Simulation summary

* Mg4TiAg (P4/mmm): DFT (PBEsol) single-crystal elastic constant C33 61.66 GPa, single-crystal elastic constant C44 58.86 GPa, direction-averaged Drude plasma frequency 4.140 eV, free-carrier plasma energy in the ab plane 4.751 eV, ħω_p,c 2.504 eV, ρ0λ averaged over transport directions 14.58 10⁻¹⁶ Ω m²
* Li2CsP (#166): PET-OMat-S (machine-learned potential) bulk modulus 20 GPa
* Pd4AgAu3 (R-3m): HISS cell volume per atom 16.2 A^3/atom
* Al2ZnO4 spinel (#227): DFT (PBEsol) (remark: without LO-TO splitting) highest Γ-point phonon frequency 755 cm⁻¹ [experimental value: highest zone-centre phonon = 758 cm⁻¹ (single crystal, Raman)]
* Cu2YLaS4 (#164), +0.75% biaxial strain in the (11-20) plane: PET-OMat-S+D3(BJ) (machine-learned potential) elastic strain energy 1.002 meV atom⁻¹, avg. in-plane stress (+ = tension) 0.814 GPa
* InGa3N4 (P-43m): DFT (r2SCAN) cell volume per atom 12.4 A^3/atom
* fluorite-type Al2Cu (#225): DFT (PBEsol) cell volume per atom 15.7 A^3/atom [experimental value: Al2Cu (I4/mcm): volume = 14.96 Å³/atom (diffraction)]
* Zr2HfNbSe8 (C2/m): r2SCAN+rVV10 ΔHf -1.38 eV/atom
* ordered Sn0.125Si0.875 (#8): hybrid DFT (HSE06) softest optical mode frequency at q = 0 (negative if unstable) 77.86 cm⁻¹
* NiSi (#59), +1.12% shear strain between [001] and [010]: DFT (PBEsol) (remark: without LO-TO splitting) highest Γ-point phonon frequency 417 cm⁻¹ [experimental value: NiSi (Pnma): highest zone-centre phonon = 398 cm⁻¹ (film, Raman scattering at room temperature)]
* Ta2WNb2C5 (P3m1): DFT (PBEsol) (remark: without LO-TO splitting) highest Γ-point phonon frequency 707 cm⁻¹
* NbTa2Si2 (#127): DFT (r2SCAN) theoretical density 10.79 g/cc, avg. NN distance rNN 2.534 Å, cell length a 6.699 Å, unit-cell parameter c 3.503 Å, mean interatomic distance between niobium and its 4 nearest neighbouring atoms 2.637 Å, mean interatomic distance between tantalum and its 4 nearest neighbouring atoms 2.633 Å
* Be2Cd6Se5Te3 (#156): DFT (r2SCAN) calculated band gap 0.56 eV
* SnAl2BaO6 (#164): HSE06+D3(BJ) calculated direct gap Eg,dir 3.159 eV, harmonic mean of the directional hole effective masses 2.774 m_e
* HgCdMg2Te4 (#156), +2% biaxial strain in the (0001) plane: SevenNet-l3i5+D3(BJ) (machine-learned potential) cell volume per atom 34.8 A^3/atom
* Ti2Ge (#139): DFT (r2SCAN) electron-phonon resistivity at 300 K 49.9 micro-ohm cm
* Ga2Al2SrBaO8 (#147), +0.5% biaxial strain in the (0001) plane: WC elastic strain energy 0.479 meV atom⁻¹, avg. in-plane stress (+ = tension) 1.072 GPa
* NbTaHfC2 (#44), -1% biaxial strain in the (001) plane: r2SCAN+SOC near-Fermi-level density of states (DOS, window half-width ≈ 0.2 eV) 0.273 states/eV per atom
* YBa3 (#225): DFT (r2SCAN) theoretical density 3.955 g/cc, avg. NN distance rNN 4.087 Å, cell length a 9.440 Å, avg. NN distance at the Y site (8 neighbors) 4.087 Å
* Cs2S (Fm-3m): DFT (PBEsol) (remark: without LO-TO splitting) highest Γ-point phonon frequency 135 cm⁻¹
* ordered Si0.5Sn0.5 (#187), +1% biaxial strain in the (0001) plane: DFT (PBEsol) cell volume per atom 27.3 A^3/atom
* rock-salt MgSe (Fm-3m), -2% biaxial strain in the (001) plane: DFT (r2SCAN) cell volume per atom 19.8 A^3/atom
* SnHf2 (#65), +2% biaxial strain in the (100) plane, other dimensions held: DFT (PBEsol) softest optical mode frequency at q = 0 (negative if unstable) 79.18 cm⁻¹
* Cu4KRb3O4 (#44): r2SCAN+D4 (remark: doubtful) harmonic mean of the directional hole effective masses 0.748 m_e
* Cd3MgBa2Ge4 (#21), +1% biaxial strain in the (001) plane: DFT (PBEsol) cell volume per atom 24.4 A^3/atom
* Mg2CdZnO4 (R-3m), +3% uniaxial strain along [0001]: hybrid DFT (HSE06) calculated band gap 3.20 eV
* Ir2Si (#189), on the lattice of Pt2Si: PET-OMat-S (machine-learned potential) softest optical mode frequency at q = 0 (negative if unstable) -45.95 cm⁻¹
* Ga5N3P2 (R3m): DFT (r2SCAN) softest optical mode frequency at q = 0 (negative if unstable) 66.20 cm⁻¹
* MoS2 (R-3m): r2SCAN+rVV10 near-Fermi-level density of states (DOS, window half-width ≈ 0.4 eV) 0.439 states/eV per atom, maximum zone-centre vibrational frequency of the computational cell 405.0 cm⁻¹
* Ga2Pt2ScMg (#164): PET-MAD-S 1.6 (machine-learned potential) single-crystal elastic constant C44 35.23 GPa, Poisson's ratio (Voigt–Reuss–Hill average) 0.324, polycrystalline longitudinal sound velocity 4.147 km s⁻¹, isotropic aggregate VS 2.117 km s⁻¹, Debye temperature from elastic constants 276.9 K
* Al3Cu2Y (#191): MACE-MPA-0 (machine-learned potential) (remark: without LO-TO splitting) highest Γ-point phonon frequency 415 cm⁻¹
* Pt2Mo (#71), -1.5% uniaxial strain along [100]: r2SCAN+rVV10 near-Fermi-level density of states (DOS, window half-width ≈ 0.2 eV) 0.592 states/eV per atom, average Fermi velocity 5.464 10⁵ m/s